{"formula": "AlNiCo", "sg": "P3m1", "case": "under biaxial strain of -2.25% in the (10-10) plane", "xc": "DFT (PBEsol)", "average volume per atom [Å3/atom]": 11.1}
{"formula": "Ti2NbZrO8", "sg": "C222", "xc": "DFT (PBEsol)", "magnetic moment [μB per atom]": 0.03}
{"formula": "Li2NiW2O8", "sg": "P-1", "experiment": "volume = 10.34 Å³/atom (diffraction)", "xc": "DFT (PBEsol)", "average volume per atom [Å3/atom]": 10.1}
{"formula": "zirconium(III) nitride", "sg": "P63/mmc", "case": "uniaxial ε_[0001] = +1%, ε⊥ = 0", "xc": "AM05", "electronic DOS in a window of about ±0.2 eV centered on the Fermi energy [states/eV per atom]": 0.276}